## trigonal N₂ScY (P3̄m1, no. 164)
r2SCAN results
lowest optical phonon at the zone centre (negative if imaginary): 91.02 cm⁻¹

## SrPbZr2O6 (Pmm2), +1.6% biaxial strain in the (010) plane, other dimensions held
LDA results
remark: doubtful
electron effective mass: 1.34 electron masses

## orthorhombic AlCu₉IrPt (Imm2, no. 44)
LDA results
volume: 12 Å³ per atom

## trigonal Ag₂PdSn (P3m1, no. 156), at p = 8 GPa
PET-OMat-S (machine-learned potential) results
volume: 18 Å³ per atom

## orthorhombic F₅O₇V₆ (Amm2, no. 38), Amm2 atomic arrangement with 43% mixed pairs
PBEsol results
density of states within about 0.4 eV of the Fermi level: 0.451 states/eV per atom
spin polarisation near the Fermi level: 90.23 %
largest spin moment on one atom: 1.620 μB
energy relative to the Amm2 order with 62% unlike pairs: -54.85 meV/atom

## cuprite Cu₂O, +1.2% equibiaxial strain in (001)
LDA results
volume: 12 Å³ per atom
lab value: unstrained Cu2O (Pn-3m): volume 12.97 Å³/atom (diffraction)

## rhombohedral Al₄Co (R3̄m, no. 166)
EAM (force field) results
remark: doubtful: it relaxed to a cell whose proportions differ from the given one's by over 8%
shear modulus (Hill average): 35.12 GPa
Young's modulus (Hill average): 91.76 GPa
elastic constant C11: 152.6 GPa
elastic constant C12: 68.31 GPa
elastic constant C13: 51.88 GPa
elastic constant C33: 92.04 GPa

## monoclinic Pb₃Se₅Sn₂ (C2/m, no. 12)
SCAN results
remark: doubtful: the gap is so narrow that the bands may be crossed or inverted
calculated smallest direct gap: 0.053 eV

## cubic HfO₄Si (F4̄3m, no. 216), -1.5% equibiaxial strain in (001)
PBE results
energy relative to the unstrained cell: 2.568 meV/atom
mean in-plane stress, positive in tension: -1.128 GPa

## fcc Sc
PBEsol results
volume: 24 Å³ per atom
lab value: volume 23.41 Å³/atom (diffraction)

## CsKCrO3 (Cmce)
PBE+U results
magnetic moment: 0.0 μB per atom

## tetragonal CSe₂Ti₂ (I4/mmm, no. 139)
rVV10 results
formation energy: -0.7 eV per atom